formula, symmetry, case, method, remark, result, expt.
hexagonal LiSrAs, P-6m2, -, PET-OMat-S (machine-learned potential), doubtful, orientation-averaged phonon thermal conductivity at room temperature 3.105 W m-1 K-1; lattice thermal conductivity perpendicular to the c axis at room temperature 3.104 W m-1 K-1; lattice thermal conductivity κ_L along c at room temperature 3.106 W m-1 K-1; average lattice thermal conductivity of the isotopically pure crystal at room temperature 3.119 W m-1 K-1, -
scheelite-type SrMoO4, I41/a, +4.5% biaxial strain in the (100) plane, PBEsol, -, calculated minimum vertical band gap 3.670 eV, -
CaGa4O7, C2/c, -, r2SCAN, -, cell volume per atom 14 Å³/atom, volume = 13.36 Å³/atom (diffraction)
post-perovskite MgGeO3, Cmcm, -0.5% biaxial strain in the (100) plane, LDA, -, calculated band gap 2.9 eV, "unstrained MgGeO3 (Pbca): optical gap = 5.68 eV (polycrystal, 295 K, diffuse reflectance)"
RuAu, P4/nmm, -, HSE06, -, cell volume per atom 15 Å³/atom, -
rhombohedral CdTlAsSe, R3m, -, r2SCAN, -, formation energy from the elements -0.3 eV/atom, -
monoclinic Cs2HgPo2, C2/m, -, LDA (VWN), -, harmonic mean of the directional hole effective masses 0.499 m0, -
tetragonal CuMn2InS4, I-42m, -, r2SCAN, -, cell volume per atom 21 Å³/atom, -
rhombohedral Hg4CdSeTe4, R3m, "[11-20], [0001] shear strain component = +3.6%", GAM, -, calculated band gap 0.0 eV, -
In2BiSbS6, Pmn21, -0.75% biaxial strain in the (100) plane, HSE06, -, calculated band gap 2.2 eV, -
tetragonal Ta2Zr2Ru, I4/mmm, -, HSE06, doubtful: it includes the strain energy of another functional's geometry, formation energy from the elements -0.2 eV/atom, -
tetragonal ZrAlC2, P4/mmm, -, r2SCAN, -, product of resistivity and electron mean free path in the ab plane 11.76 10⁻¹⁶ Ω m²; out-of-plane (c-axis) ρλ product 4.586 10⁻¹⁶ Ω m², -
orthorhombic La2PtCu, Amm2, -1.2% biaxial strain parallel to (100), HSE06, -, density of electronic states g(E) within roughly 0.2 eV on either side of the Fermi level 0.736 states/eV per atom; mean magnitude of the group velocity on the Fermi surface 4.302 10⁵ m/s; strain energy 1.546 meV/atom; average in-plane stress (σ_xx + σ_yy)/2 (tensile > 0) -0.874 GPa, -
monoclinic ZrSnO4, P21/c, -, DSH, -, calculated band gap 5.3 eV, -
tetragonal GdSnO, P4/nmm, -, MACE-MPA-0 (machine-learned potential), -, formation energy from the elements -2.3 eV/atom, -
4Hb-TaS2, -, -2.25% biaxial strain parallel to (11-20), HSE06+D3(BJ), without LO-TO splitting, maximum zone-center phonon frequency (no LO-TO splitting) 428 1/cm, "unstrained TaS2 (2H, P63/mmc): highest zone-centre phonon = 404 cm⁻¹ (single crystal, 300 K, Raman spectroscopy)"
orthorhombic perovskite BaTiO3, -, -, MACE-MPA-0 (machine-learned potential), -, cell volume per atom 13 Å³/atom, volume = 12.85 Å³/atom (diffraction)
BaSrB2Se5, P1, on the lattice of BaSrB2S5, RS-DDH, -, calculated minimum vertical band gap 3.127 eV, -
monoclinic GaAl3N3P, Cm, -, PET-MAD-S 1.6 (machine-learned potential), -, G_H 87.11 GPa; E_VRH 220.4 GPa; Poisson's ratio (Voigt–Reuss–Hill average) 0.265; empirically estimated Vickers hardness 13.15 GPa; isotropic aggregate V_P 8.670 km s⁻¹; polycrystalline shear wave velocity 4.904 km s⁻¹, -
trigonal YBiCu2O4, P-3m1, 1/1 superlattice, PBEsol, -, formation energy from the elements -1.7 eV/atom, -
hexagonal Ga2TeSe, P-6m2, "under uniaxial strain of +2.4% in the [11-20] direction, other dimensions fixed", GW (G0W0 from r2SCAN), -, calculated minimum vertical band gap 1.071 eV, "GaTe0.5Se0.5 (alloy, monoclinic, C2/m): band gap = 1.8 eV (nanostructure, photoluminescence)"
orthorhombic FeF4, Cmmm, -, PBEsol+SOC, not the ground state, maximum atom-resolved spin moment 3.162 Bohr magnetons; largest orbital moment magnitude on any atom 0.005 Bohr magnetons, -
monoclinic ZrIr2SSe5, Cm, at a pressure of 4.5 GPa, rVV10, -, density of electronic states g(E) within roughly 0.2 eV on either side of the Fermi level 0.487 states/eV per atom, -
orthorhombic PbCd3Se2Te2, Amm2, -, rSCAN, doubtful: it includes the strain energy of another functional's geometry, formation energy from the elements -0.6 eV/atom, -
trigonal Sr3Hf2PbO9, P-3m1, -, SevenNet-l3i5 (machine-learned potential), -, formation energy from the elements -2.8 eV/atom, -
CaZn7O8, P3m1, -, HSE06, -, calculated band gap 2.8 eV, -
tetragonal LaPdZnPb2, I-4m2, -, WC, -, cell volume per atom 24 Å³/atom, -
tetragonal BaCaMg, I4mm, "+2% biaxial strain in (110), no Poisson relaxation", r2SCAN, without LO-TO splitting, maximum zone-center phonon frequency (no LO-TO splitting) 179 1/cm, -
rhombohedral TiNbC, R3m, -, HSE06, -, density of electronic states g(E) within roughly 0.2 eV on either side of the Fermi level 0.522 states/eV per atom; mean magnitude of the group velocity on the Fermi surface 4.675 10⁵ m/s, -
CaPd2As2P2, Immm, -, HISS, -, calculated band gap 0.0 eV, -
Cd2ZnSeTe2, P3m1, -, HSE12, -, calculated band gap 1.6 eV, -
trigonal MgTiTeO6, P312, -, mBEEF, -, cell volume per atom 11 Å³/atom, -